Simulation summary

Task: estimate the r2SCAN result for AsAl3N2P2 [#156] (at the lattice parameters of InAl3N2P2) (remark: doubtful: the gap is so narrow that the bands may be crossed or inverted).
Answer: computed band gap 0.05 eV

Task: estimate the LDA result for C5FeO5 [#15] (pressurized to 2 GPa).
Answer: computed band gap 3.44 eV

Task: estimate the mBEEF result for Co3Cu [#187].
Answer: net magnetic moment 1.31 μB/atom

Task: estimate the BEEF-vdW result for Hf2NbGe2 [#127].
Answer: density of states within about 0.2 eV of the Fermi level 0.442 states/eV per atom

Q: What does vdW-DF give for AgAu5In4Sb4 [#2] (+1% isotropic strain within the (100) plane)?
A: The density of states within about 0.4 eV of the Fermi level is 0.383 states/eV per atom.

Q: What does PET-MAD-S 1.6 (machine-learned potential) give for Pt10PbSi [#47]?
A: The volume is 15.8 Å³/atom.

Task: estimate the PET-MAD-S 1.6 (machine-learned potential) result for ordered Hg0.2Cd0.8Te [#160] (remark: without LO-TO splitting).
Answer: highest zone-center phonon frequency 158 cm-1

Q: What does MACE-MPA-0 (machine-learned potential) give for ordered CoNiGe0.5Si0.5 [#123]?
A: The lowest optical phonon at the zone centre (negative if imaginary) is 69.59 cm⁻¹.

Task: estimate the SevenNet-l3i5+D3(BJ) (machine-learned potential) result for ScPO4 [Cmcm].
Answer: shear modulus (Hill average) 57.40 GPa, Young's modulus (Hill average) 141.9 GPa, Poisson's ratio (Hill average) 0.236, longitudinal speed of sound in a polycrystal 7.131 km/s, transverse speed of sound in a polycrystal 4.191 km/s and elastic Debye temperature 606.6 K

Task: estimate the PBEsol result for CaCoNiGe2 [#119] (-2% isotropic strain within the (001) plane).
Answer: net magnetic moment 0.08 μB/atom

Task: estimate the r2SCAN result for CuAg2N [#12] (at the lattice parameters of CuAg2O).
Answer: mean distance to the nearest neighbour 2.116 Å and mean distance from the N site to its 2 nearest neighbours 1.921 Å

Q: What does HSE06+D3(BJ) give for AsSb [#12] (remark: doubtful: it includes the strain energy of another functional's geometry)?
A: The formation energy is 0.03 eV/atom.

Task: estimate the PBEsol result for FePd2Ni [#10].
Answer: lowest optical phonon at the zone centre (negative if imaginary) 74.21 cm⁻¹

Q: What does r2SCAN give for tialite (aluminum titanate)?
A: The lattice constant a is 3.596 Å, the lattice constant b is 9.348 Å, the lattice constant c is 9.665 Å, the density is 3.717 g/cm³, the mean distance to the nearest neighbour is 1.850 Å and the shortest distance from O to its first shell of neighbours is 1.827 Å.
When it is measured, a = 3.6 Å (pseudobrookite, Cmcm setting, single-crystal X-ray diffraction, on the paper's own axes) and the density is 3.68 g/cm³.

Task: estimate the SevenNet-l3i5 (machine-learned potential) result for Cu2CdSnTe4 [#40].
Answer: volume 31.0 Å³/atom

Task: estimate the r2SCAN result for CaAu3Ni2 [#191] (at the lattice parameters of BaAu3Ni2) (remark: doubtful: the cells may be in different spin or electronic states, so their differences needn't come from the stated change).
Answer: density of states within about 0.2 eV of the Fermi level 0.564 states/eV per atom